At the DFT (PBEsol) level, Ta3W2Pt5 (P4/mmm) (-0.75% biaxial strain in the (001) plane) shows a unit-cell edge length a of 2.738 Å, a c-axis length of 20.54 Å, a density of 20.34 g/cm^3, a mean nearest-neighbor separation of 2.738 Å, a minimum distance from Pt to its nearest neighbors of 2.738 Å and a distance from platinum to the furthest atom in its first coordination sphere of 2.851 Å.

According to r2SCAN+D3(BJ), trigonal selenium (remark: doubtful) has a unit-cell edge length a of 4.316 Å. When it is measured, a = 4.3, c = 4.89 Å (diffraction).

At the DFT (PBEsol) level, a freestanding sheet of Hf2TiSnS8 shows a unit-cell edge length a of 3.555 Å, a unit-cell edge length b of 12.36 Å, a mean nearest-neighbor separation of 2.475 Å and a vertical distance between the top and bottom atoms of 3.274 Å.

According to DFT (PBEsol), TiTaW2Mo4 (R-3m) (+1% biaxial strain in the (0001) plane) has a unit-cell edge length a of 4.498 Å, a c-axis length of 21.61 Å, a density of 12.89 g/cm^3, a mean nearest-neighbor separation of 2.687 Å, a minimum distance from Ta to its nearest neighbors of 2.710 Å and a distance from tantalum to the furthest atom in its first coordination sphere of 2.751 Å.

According to DFT (PBEsol), Ni2CuAl3 (P4mm) (+0.8% uniaxial strain along [001]) has a unit-cell edge length a of 3.014 Å, a c-axis length of 8.208 Å, a density of 5.834 g/cm^3, a mean nearest-neighbor separation of 2.449 Å, a minimum distance from Ni to its nearest neighbors of 2.387 Å and a distance from nickel to the furthest atom in its first coordination sphere of 3.014 Å.

According to DFT (PBEsol), NaCu3O2 (R-3m) (at 5 GPa) has a unit-cell edge length a of 5.928 Å, a c-axis length of 7.989 Å, a density of 5.033 g/cm^3, a mean nearest-neighbor separation of 1.850 Å, a minimum distance from Na to its nearest neighbors of 2.117 Å and a distance from sodium to the furthest atom in its first coordination sphere of 2.117 Å.

According to DFT (PBEsol), Co2NiCu (Pmm2) (-1.2% biaxial strain in the (001) plane) has a unit-cell edge length a of 2.431 Å, a unit-cell edge length b of 4.011 Å, a c-axis length of 4.300 Å, a density of 9.509 g/cm^3, a mean nearest-neighbor separation of 2.431 Å and a minimum distance from Ni to its nearest neighbors of 2.431 Å.

At the DFT (PBE) level, Ge3Si (P-4m2) (+2% uniaxial strain along [001]) shows a unit-cell edge length a of 3.993 Å, a c-axis length of 5.783 Å, a density of 4.430 g/cm^3, a mean nearest-neighbor separation of 2.454 Å, a minimum distance from Si to its nearest neighbors of 2.443 Å and a distance from silicon to the furthest atom in its first coordination sphere of 2.443 Å.

According to DFT (r2SCAN), Hf2SnGeO8 (Cmmm) (+1.5% biaxial strain in the (010) plane) has a unit-cell edge length a of 6.728 Å, a unit-cell edge length b of 6.675 Å, a c-axis length of 6.340 Å, a density of 7.889 g/cm^3, a mean nearest-neighbor separation of 1.996 Å and a minimum distance from Hf to its nearest neighbors of 2.079 Å.

According to DFT (PBE), Sr3Co2Au6Sn3 (C2/m) has a unit-cell edge length a of 17.29 Å, a unit-cell edge length b of 4.422 Å, a c-axis length of 9.936 Å and a conventional-cell β of 120.3 deg.

According to DFT (PBEsol), copper gallium oxide (R3m) has a unit-cell edge length a of 3.247 Å, a c-axis length of 15.60 Å, a density of 5.779 g/cm^3, a mean nearest-neighbor separation of 1.900 Å, a minimum distance from Cu to its nearest neighbors of 1.953 Å and a distance from copper to the furthest atom in its first coordination sphere of 1.953 Å. Experiment gives CuGaO2 (R-3m) a density of 6.034 g/cm³ (X-ray).

According to DFT (PBEsol), InGaAlSb3 (Imm2) has a unit-cell edge length a of 4.434 Å, a unit-cell edge length b of 4.442 Å, a c-axis length of 18.70 Å, a density of 5.202 g/cm^3, a mean nearest-neighbor separation of 2.690 Å and a minimum distance from Al to its nearest neighbors of 2.672 Å.

At the DFT (PBEsol) level, FeCoNi (I4mm) shows a unit-cell edge length a of 2.451 Å, a c-axis length of 10.63 Å, a density of 9.020 g/cm^3 and a mean nearest-neighbor separation of 2.450 Å.

According to DFT (r2SCAN), Y2ScIn3N6 (C2) (+2.4% uniaxial strain along [001]) has a unit-cell edge length a of 5.834 Å, a unit-cell edge length b of 9.863 Å, a c-axis length of 5.961 Å, a density of 6.755 g/cm^3, a mean nearest-neighbor separation of 2.311 Å and a minimum distance from N to its nearest neighbors of 2.279 Å.

According to DFT (r2SCAN), Hf3Nb3C2N4 (C2/m) (C2/m order with 50% unlike pairs) has a unit-cell edge length a of 16.51 Å, a unit-cell edge length b of 3.176 Å, a c-axis length of 5.509 Å, a density of 10.90 g/cm^3, a mean nearest-neighbor separation of 2.221 Å and a conventional-cell β of 109.5 deg.

At the DFT (r2SCAN) level, V3MoO6 (R3) (remark: doubtful) shows a unit-cell edge length a of 4.974 Å, a c-axis length of 14.38 Å, a density of 5.577 g/cm^3, a mean nearest-neighbor separation of 1.973 Å, a minimum distance from O to its nearest neighbors of 1.950 Å and a distance from oxygen to the furthest atom in its first coordination sphere of 2.121 Å.

According to DFT-LDA, YScAl2N4 (P2/m) (-0.5% biaxial strain in the (001) plane) has a unit-cell edge length a of 5.259 Å, a unit-cell edge length b of 3.079 Å, a c-axis length of 5.369 Å, a density of 4.943 g/cm^3, a mean nearest-neighbor separation of 2.120 Å and a minimum distance from N to its nearest neighbors of 2.068 Å.

According to DFT (PBEsol), MnNiAsBr (P3m1) has a unit-cell edge length a of 3.567 Å, a c-axis length of 6.156 Å, a density of 6.573 g/cm^3, a mean nearest-neighbor separation of 2.467 Å, a minimum distance from Ni to its nearest neighbors of 2.345 Å and a distance from nickel to the furthest atom in its first coordination sphere of 2.808 Å.

According to PBE+D3(BJ), Li2AuF5 (Cmcm) has a unit-cell edge length a of 4.624 Å, a unit-cell edge length b of 10.43 Å, a c-axis length of 9.739 Å, a density of 4.323 g/cm^3 and a mean nearest-neighbor separation of 1.879 Å.

At the rev-vdW-DF2 level, Sn2Ge2SeS2Te (Pm) (-1.6% uniaxial strain along [001]) shows a unit-cell edge length a of 4.692 Å, a unit-cell edge length b of 3.990 Å, a c-axis length of 10.98 Å, a density of 5.277 g/cm^3, a mean nearest-neighbor separation of 2.591 Å and a minimum distance from Te to its nearest neighbors of 2.900 Å.

At the DFT (PBEsol) level, FeCoPtNi (Pmmm) shows a unit-cell edge length a of 3.584 Å, a unit-cell edge length b of 3.606 Å, a c-axis length of 3.685 Å, a density of 12.85 g/cm^3, a mean nearest-neighbor separation of 2.542 Å and a minimum distance from Ni to its nearest neighbors of 2.542 Å.

At the DFT-LDA level, TiSi4C5 (R3m) (at 6 GPa) shows a unit-cell edge length a of 3.070 Å, a c-axis length of 38.15 Å, a density of 3.524 g/cm^3, a mean nearest-neighbor separation of 1.873 Å, a minimum distance from Ti to its nearest neighbors of 1.948 Å and a distance from titanium to the furthest atom in its first coordination sphere of 2.030 Å.

According to DFT (PBE), TaMnSi (Ima2) has a unit-cell edge length a of 7.021 Å, a unit-cell edge length b of 10.99 Å and a c-axis length of 6.410 Å.

According to DFT (PBE), PtNiGeSi (P21) (-2.25% uniaxial strain along [100]) has a unit-cell edge length a of 4.835 Å, a unit-cell edge length b of 4.627 Å, a c-axis length of 5.241 Å, a density of 10.20 g/cm^3, a mean nearest-neighbor separation of 2.419 Å and a minimum distance from Ni to its nearest neighbors of 2.408 Å.

At the DFT (PBEsol) level, Zn3HgSe4 (Pm) (-1.5% biaxial strain in the (010) plane) shows a unit-cell edge length a of 6.586 Å, a unit-cell edge length b of 4.115 Å, a c-axis length of 6.953 Å, a density of 6.279 g/cm^3, a mean nearest-neighbor separation of 2.450 Å and a minimum distance from Se to its nearest neighbors of 2.401 Å.

According to DFT (PBE), CdZnSeTe (P3m1) has a unit-cell edge length a of 4.362 Å, a c-axis length of 7.149 Å, a density of 5.419 g/cm^3 and a mean nearest-neighbor separation of 2.582 Å.

According to DFT (r2SCAN), LiCa3MgB3N6 (R-3m) has a unit-cell edge length a of 10.02 Å, a c-axis length of 5.790 Å, a density of 2.652 g/cm^3, a mean nearest-neighbor separation of 1.720 Å, a minimum distance from N to its nearest neighbors of 1.328 Å and a distance from nitrogen to the furthest atom in its first coordination sphere of 1.328 Å.

According to DFT (PBEsol), ZrTaC2 (R-3m) (+2% uniaxial strain along [0001]) has a unit-cell edge length a of 3.193 Å, a c-axis length of 16.11 Å, a density of 10.37 g/cm^3, a mean nearest-neighbor separation of 2.259 Å, a minimum distance from Ta to its nearest neighbors of 2.237 Å and a distance from tantalum to the furthest atom in its first coordination sphere of 2.237 Å.

At the DFT (PBEsol) level, a freestanding sheet of WTeSe shows a unit-cell edge length a of 3.376 Å, a unit-cell edge length b of 5.824 Å, a mean nearest-neighbor separation of 2.584 Å, a vertical distance between the top and bottom atoms of 3.764 Å, a minimum distance from W to its nearest neighbors of 2.523 Å and a distance from tungsten to the furthest atom in its first coordination sphere of 2.709 Å.

According to DFT (PBEsol), GaVS4 (Cmmm) (at 12 GPa) has a unit-cell edge length a of 7.608 Å, a unit-cell edge length b of 7.868 Å, a c-axis length of 3.287 Å, a density of 4.201 g/cm^3, a mean nearest-neighbor separation of 2.251 Å and a distance from gallium to the furthest atom in its first coordination sphere of 2.377 Å.

At the DFT (PBE) level, TiSi2TaC4 (P3m1) (+1.6% biaxial strain in the (11-20) plane) shows a unit-cell edge length a of 3.242 Å, a c-axis length of 11.09 Å, a density of 5.548 g/cm^3, a mean nearest-neighbor separation of 1.967 Å, a minimum distance from Ti to its nearest neighbors of 2.012 Å and a distance from titanium to the furthest atom in its first coordination sphere of 2.160 Å.

At the DFT (PBEsol) level, MnMoN2 (P-6m2) shows a unit-cell edge length a of 2.816 Å, a c-axis length of 10.50 Å, a density of 8.234 g/cm^3, a mean nearest-neighbor separation of 2.069 Å, a minimum distance from N to its nearest neighbors of 2.039 Å and a distance from nitrogen to the furthest atom in its first coordination sphere of 2.133 Å.